DFT results

crystal  symmetry  system  functional  mean atomic volume [Å³ per atom]  measured
Pt$_{3}$Ni$_{3}$Al$_{2}$  No. 47  +1.6% equibiaxial strain in (001)  PET-OMat-S (machine-learned potential)  13.4  -
ZrGeSiO$_{6}$  No. 3  pressure: 5 GPa  PET-MAD-S 1.6 (machine-learned potential)  17.2  -
Ga$_{3}$Al$_{3}$NP$_{5}$  No. 8  +1% [010] uniaxial strain  MACE-MPA-0+D3(BJ) (machine-learned potential)  18.6  -
Zr$_{4}$PtZn  No. 12  +2% equibiaxial strain in (001)  DFT (PBEsol)  20.0  -
InGaPSb  No. 25  -1.2% equibiaxial strain in (100)  DFT (PBE)  27.6  -
MgCdSe2  I-42d  -  PBEsol+D3  26.9  -
Ti$_{4}$CN$_{3}$  No. 65  +3.6% [001] uniaxial strain  DFT (PBE)  9.9  -
MnV$_{2}$O$_{6}$ (manganese metavanadate)  No. 12  pressure: 12 GPa  MACE-MPA-0 (machine-learned potential)  10.7  -
WP2  C2/m  -  DFT (PBE)  14.8  volume = 14.60 Å³/atom (diffraction)
Ti$_{4}$CdSnC$_{2}$  No. 187  -  DFT-LDA  14.2  -
HfTiO$_{4}$ (hafnium titanate)  No. 119  -  MACE-MPA-0 (machine-learned potential)  13.0  -
AlTiCN  R3m  -  DFT (PBE)  9.6  -
AlGaAsP  Pmm2  -2.4% biaxial strain in the (010) plane  DFT (PBE)  21.4  -
AgCu$_{3}$Ni$_{2}$Sn$_{2}$  No. 38  pressure: 4 GPa  DFT (PBE)  14.4  -
AlB$_{4}$N$_{5}$  No. 160  -  PET-MAD-S 1.6 (machine-learned potential)  6.8  -
MnBSbO$_{5}$  No. 152  -  PBE+U  12.1  -
Mg7SeTe6  R-3m  -1.2% biaxial strain in the (0001) plane  PET-OMat-S+D3(BJ) (machine-learned potential)  24.2  -
A15 Nb$_{3}$Si  -  -  DFT (PBE)  16.7  Nb3Si (Pm-3m): volume = 18.79 Å³/atom (diffraction)
AuTe₂Cl  Cmcm, No. 63  under 1.5 GPa  PET-OMat-S (machine-learned potential)  27.0  AuTe2Cl (Cmcm) at ambient pressure: volume = 26.16 Å³/atom (diffraction)
Cu$_{3}$Zn$_{2}$S$_{5}$  No. 139  -  DFT (PBEsol)  14.6  -
Ni$_{5}$Au$_{3}$  No. 139  -3% equibiaxial strain in (110)  SevenNet-0 (machine-learned potential)  13.5  -
Sr$_{2}$HfSnO$_{6}$  No. 12  -  DFT-LDA  13.1  -
Sn$_{2}$Ge$_{3}$SiN$_{8}$  No. 8  +1.5% equibiaxial strain in (001)  PET-OMAD-S (machine-learned potential)  11.0  -
HfO$_{2}$ (hafnia)  No. 29  +2% [100] uniaxial strain  PET-MAD-S 1.6 (machine-learned potential)  11.3  unstrained HfO2 (P21/c): volume = 11.53 Å³/atom (diffraction)